{"formula": "KRhSeS", "sg": "P3m1", "xc": "DFT-PBE", "formation energy [eV/atom]": -0.73}
{"formula": "2H-MoSe2", "sg": "No. 194", "experimental value": "density = 6.98 g/cm³ (2H), cohesive energy = 4.55 eV per atom (heats of formation)", "xc": "r²SCAN+rVV10", "density [g/cm³]": 6.72, "energy above competing phases [meV/atom]": 6, "cohesive energy [eV/atom]": 4.55}
{"formula": "orthorhombic BiAgSe2", "sg": "No. 43", "experimental value": "BiAgSe2 (R-3m): volume = 24.77 Å³/atom (diffraction)", "xc": "r²SCAN+D4", "volume [Å³/atom]": 25.0}
{"formula": "monoclinic SbSeI", "sg": "No. 12", "case": "gap: own, wavelength: 589, thickness: 500", "xc": "r²SCAN+D4 with independent particles and r²SCAN+D4's gap, at long wavelengths", "long-wave refractive index by independent particles": 3.28, "long-wave birefringence by independent particles": 0.774}
{"formula": "orthorhombic BaLiBr3", "sg": "No. 63", "xc": "r²SCAN+rVV10", "volume [Å³/atom]": 28.4}
{"formula": "orthorhombic TlHClF", "sg": "No. 46", "xc": "DFT-r2SCAN", "formation energy [eV/atom]": -1.40}
{"formula": "tetragonal HfMgSb", "sg": "No. 139", "xc": "DFT-r2SCAN", "volume [Å³/atom]": 23.0}
{"formula": "cubic Cs6OS2", "sg": "No. 225", "xc": "DFT-HSE06", "computed least direct gap [eV]": 3.04}
{"formula": "ScCo3B2", "sg": "P6/mmm", "case": "no spin", "xc": "DFT-r2SCAN", "formation energy [eV/atom]": -0.45}
{"formula": "tetragonal InAuPd2", "sg": "No. 139", "xc": "DFT-r2SCAN", "formation energy [eV/atom]": -0.47}
{"formula": "tetragonal ZnBaSb2", "sg": "No. 139", "xc": "r²SCAN+rVV10", "computed band gap [eV]": 0.00}
{"formula": "tetragonal MoLi2F5", "sg": "No. 87", "xc": "r²SCAN+U", "computed band gap [eV]": 3.99}